WC predicts that Cu2ScAlO4 (space group R-3m, rhombohedral) (2:2 superlattice) (remark: doubtful: it includes the strain energy of another functional's geometry) has a formation energy per atom of -2.25 eV atom⁻¹.

HSE06+D3 predicts that BiSBr (space group P3m1, trigonal) has a volume of 30.6 Å3/atom. In the lab, BiSBr (Pnma) shows a volume of 26.00 Å³/atom (diffraction).

hybrid DFT (HSE06) gives CdCu4 (space group I4/m) a volume of 13.7 Å3/atom.

DFT (r2SCAN) predicts that MoAs2 (space group C2/m, monoclinic) (initially C2/m) has a smallest separation between any molybdenum atom and another atom of 2.578 Å.

PET-OMAD-S (machine-learned potential) gives Al2B3N4P (space group Imm2, orthorhombic) a lowest optical-branch frequency at the BZ center (negative for an imaginary mode) of 198.5 cm^-1.

HISS predicts that In3P2Sb (space group Cm, monoclinic) has an average electron effective mass of 0.08 m₀.

DFT (r2SCAN) predicts that La3In2Al (space group P-3m1) has a DOS within ~0.2 eV of EF of 0.398 states/eV per atom, an orientationally averaged unscreened plasma frequency of 3.148 eV, an ωp (basal plane) of 3.135 eV, an intraband plasma frequency ωp (E ∥ c) of 3.174 eV, a direction-averaged ρλ of 33.20 10⁻¹⁶ Ω m² and an in-plane ρλ product of 33.30 10⁻¹⁶ Ω m².

hybrid DFT (HSE06) gives Rb2NaP (space group P6_3/mmc, hexagonal) (-0.75% equibiaxial strain in (0001)) a unit-cell edge length a of 5.255 Å, a lattice constant c of 11.38 Å, a ρ_calc of 2.745 g/cm3, an average distance from each atom to its closest neighbor of 3.283 Å, a minimum first-shell distance around Rb of 3.533 Å and a distance from Rb to its farthest first-shell neighbor of 3.879 Å.

DFT-PBEsol gives PbO2 (space group Pnma, orthorhombic) a DOS within ~0.4 eV of EF of 0.578 states/eV per atom.

DFT (r2SCAN) gives CsNdS2 (space group P6_3/mmc, hexagonal) (+3% biaxial (0001) strain at constant perpendicular cell length) a max. atomic spin moment ms of 3.029 Bohr magnetons, a strain energy of 16.30 meV per atom and a mean in-plane stress (negative in compression) of 2.635 GPa.

hybrid DFT (HSE06) gives NiCoSe2 (space group R-3m, rhombohedral) a magnetization M of 0.25 Bohr magnetons per atom.

EAM (force field) gives Pt2CuAl (space group Fm-3m) a lowest optical-branch frequency at the BZ center (negative for an imaginary mode) of 104.2 cm^-1.

DFT-PBEsol gives La7In (space group Fm-3m) an incompressibility of 35 GPa.

hybrid DFT (HSE06) gives Ba2SrCaAg (space group P4/mmm, tetragonal) a DOS within ~0.2 eV of EF of 0.949 states/eV per atom.

DFT (r2SCAN) predicts that K2SnF6 (space group P-31m) has a volume of 17.7 Å3/atom.

PBEsol+DMFT predicts that CoCu2In2 (space group P3m1, trigonal) (P = 16 GPa) has a calculated bandgap energy of 0.00 eV.